DFT results

NaOsO3 (space group Pnma) by r2SCAN+D3 => C33 271 GPa, C44 73.1 GPa, C66 80.3 GPa
chalcopyrite ZnSnP2 (space group I-42d) by vdW-DF3-opt2 => G (polycrystalline average) 39.1 GPa, polycrystalline elastic modulus E 98.5 GPa, orientation-averaged Poisson's ratio 0.260, C11 102 GPa, C12 51.6 GPa, C13 51.0 GPa
alpha-lanthanum sulfide by r2SCAN0 => Debye temp. 310 K [expt.: Debye temperature 317 K (α)]
A15 SnV3 by revPBE => a 4.990 angstrom [expt.: a = 4.94 Å (powder)]
RhCeAs (space group No. 62) by r2SCAN+D4 => a 7.615 angstrom, unit cell dimension b 4.408 angstrom, unit-cell edge length c 7.144 angstrom [expt.: a = 7.535, b = 4.308, c = 7.365 Å (diffraction, on the paper's own axes)]
MnWO4 (space group P2/c) by PBE+D3 (remark: D3 may have made this false; of the electrons alone, at long wavelengths) => index of refraction 2.92, optical birefringence 0.441 [expt.: refractive index 2.22 (huebnerite, at 589 nm), size of the birefringence 0.13 (hübnerite, single crystal, at 589 nm)]
1T-platinum disulfide by r2SCAN-L => V/N 20.4 Å³ per atom [expt.: volume 18.26 Å³/atom (diffraction)]
α-zirconium tungstate by HSEsol => V/N 17.4 Å³ per atom [expt.: volume 17.44 Å³/atom (diffraction)]